First-principles data

ordered AlTa₀.₅Nb₀.₅Se₄ [C2/m, no. 12] was studied in DFT-LDA, where its D(E) averaged from about 0.4 eV below to about 0.4 eV above EF equals 0.280 states/eV per atom.
Within PET-OMat-S (machine-learned potential), ScYAl₂N₄ [Pm, no. 6] is found to have a formation energy from the elements of -1.38 eV atom⁻¹.
Within GGA-PBE, Zr4AlN3 [P63/mmc] (on the lattice of Ti4AlN3) is found to have an average distance from each atom to its closest neighbor of 2.205 Å and an average Zr-site bond length (first coordination sphere) of 2.145 Å.
AgCu₂Br₃ [I-4m2, no. 119] was studied in PET-OMat-S (machine-learned potential), where its formation energy from the elements equals -0.39 eV atom⁻¹.
Cu3Au-type PtCu₃ (lattice parameters set to PtNi₃ values) was studied in EAM (force field), where its K0 equals 202 GPa.
Li₂NbBiO₆ [R3, no. 146] (ε_biax = +1.2% in the (0001) plane) was studied in GGA-PBEsol, where its lattice strain perpendicular to the (0001) planes equals -0.160 %.
Within PET-OMat-S (machine-learned potential), ZnV2O4 [I41/amd] (+2.4% uniaxial strain along [110]) is found to have a volume per atom of 11.3 Å3/atom. Experimentally, unstrained ZnV2O4 (Fd-3m) has a volume of 10.62 Å³/atom (diffraction).
Co₄Ni₃Cu [Pmmm, no. 47] (at 2 gigapascals) was studied in GGA-PBE, where its D(E) averaged from about 0.2 eV below to about 0.2 eV above EF equals 1.174 states/eV per atom, its electron spin polarization in an energy window around EF equals -73.20 % and its maximum spin magnetic moment on a single atom equals 1.763 μB.